Simulation summary

tetragonal MnRe3Ga4Si4 in I4mm
functional: SOGGA11
volume: 14.1 Å^3/atom

cubic ordered Hg0.75Zn0.25S in P-43m
functional: GGA-PBEsol
volume: 23.6 Å^3/atom

orthorhombic Na2CdCl4 in Cmmm
functional: r²SCAN
volume: 25.0 Å^3/atom

marcasite FeTe2 in Pnnm, at 4.5 GPa
functional: LDA
volume: 19.0 Å^3/atom
expt.: FeTe2 (Pnnm) at ambient pressure: volume = 21.44 Å³/atom (diffraction)